DFT results

When TaVO4 (space group Cmmm) (spins ferromagnetic) is calculated with PBE, the volume is 11.3 Å³ per atom.

We ran r2SCAN on ordered W₀.₃₇₅Mo₀.₆₂₅ (space group Cmm2, orthorhombic) and found that its volume is 15.8 Å³ per atom.

Experimentally, CuBr (F-43m) has an electronic permittivity of 4.062 and a refractive index of 2.12 (printed as n_e). When copper(I) bromide-IV is calculated with PBE+D4 (remark: doubtful), the mean electronic relative permittivity is 5.596 and the long-wavelength refractive index (mean over directions) is 2.365.

We ran rev-vdW-DF2 on WCrP₂Cl₂ (space group P-6m2, hexagonal) and found that its lattice constant a is 2.959 Å, its lattice constant c is 12.88 Å, its density is 6.269 g/cm³, its mean distance to the nearest neighbour is 2.443 Å, its shortest distance from Cl to its first shell of neighbours is 2.527 Å and its longest distance from Cl to its first shell of neighbours is 2.527 Å.

We ran PBE on ordered In₀.₂₅Ga₀.₅Al₀.₂₅As (space group R3m, rhombohedral) (-2% uniaxial strain along [0001]) and found that its mean transverse strain is 0.426 %.

We ran PBEsol on Ge₁₁Si (space group Cm, monoclinic) (-1% biaxial strain in the (010) plane) (remark: doubtful: the gap is so narrow that the bands may be crossed or inverted) and found that its computed band gap is 0.10 eV.

When Sn3Sb4 (space group Fd-3m) (at 3 GPa) is calculated with BLYP (remark: doubtful: it includes the strain energy of another functional's geometry), the enthalpy relative to the P63/m structure is -53.32 meV/atom.

When Fe3Ni3AlSb (space group Amm2) (+0.75% biaxial strain in the (001) plane) is calculated with PBEsol, the volume is 12.1 Å³ per atom.

When ordered Ga₀.₅Al₀.₅P (space group P3m1, trigonal) (+0.5% uniaxial strain along [0001]) is calculated with CHGNet 0.3.0+D3(BJ) (machine-learned potential), the volume is 20.2 Å³ per atom.

As measured, GaN (zinc blende, F-43m) at ambient pressure has an electronic permittivity of 5.35 (single crystal, 300 K). We ran PBEsol on zinc-blende GaN (space group F-43m) (at 8 GPa) and found that its mean electronic relative permittivity is 5.714.

When TaSiC2 (space group P3m1) is calculated with LDA, the density of states within about 0.2 eV of the Fermi level is 0.505 states/eV per atom and the mean Fermi velocity is 3.238 10⁵ m/s.

When triclinic CaGe₂O₅ (+3% uniaxial strain along [010], other dimensions held) is calculated with r2SCAN, the mean electron effective mass is 0.34 electron masses.

When Ti₃V₂N₅ (space group R-3m, rhombohedral) (at 20 GPa) is calculated with PBEsol, the computed band gap is 0.00 eV.

When KSbS2 (C2/c) is measured, the band gap is 1.67 eV (polycrystal, 300 K, database entry flagged as not calculated). We ran HSE06@PBE on KSbS₂ (space group C2/c, monoclinic) and found that its computed smallest direct gap is 2.325 eV.

When Cr₃Ge₂ (space group P-6m2, hexagonal) is calculated with PET-OMat-S (machine-learned potential), the shear modulus (Hill average) is 66.21 GPa, the Young's modulus (Hill average) is 151.6 GPa, the elastic constant C11 is 212.2 GPa, the elastic constant C12 is 97.40 GPa, the elastic constant C13 is -22.09 GPa and the elastic constant C33 is 153.8 GPa.

We ran PBE on ordered Hf₀.₅Ti₀.₅N (space group Pmmn, orthorhombic) (-1% biaxial strain in the (001) plane) and found that its density of states within about 0.2 eV of the Fermi level is 0.368 states/eV per atom, its energy relative to the unstrained cell is 3.618 meV/atom and its mean in-plane stress, positive in tension is -5.489 GPa.